Simulation summary

Compound	Symmetry	Functional	Volume [Å³/atom]	observed
MgAgF$_{4}$	P2$_{1}$/c	DFT (PBEsol)	12.5	-
Mg5Bi	P-62m	PET-OMat-S (machine-learned potential)	24.4	-
Ru$_{2}$Ni$_{3}$Si$_{5}$	Cmmm	MACE-MPA-0 (machine-learned potential)	11.8	-
MgCN$_{2}$	Pnma	r2SCAN meta-GGA	10.6	-
FePt	C2/m	DFT (PBEsol)	13.5	FePt (P4/mmm): volume = 13.70 Å³/atom (diffraction)
In4GaPSb4	Cm	r2SCAN meta-GGA	31.8	-
Nb$_{3}$W$_{2}$Mo	P4/mmm	r2SCAN meta-GGA	16.8	-
LiAlO$_{2}$	I4$_{1}$/amd	HSE06 hybrid DFT	7.7	LiAlO2 (P41212): volume = 10.43 Å³/atom (345 K, diffraction)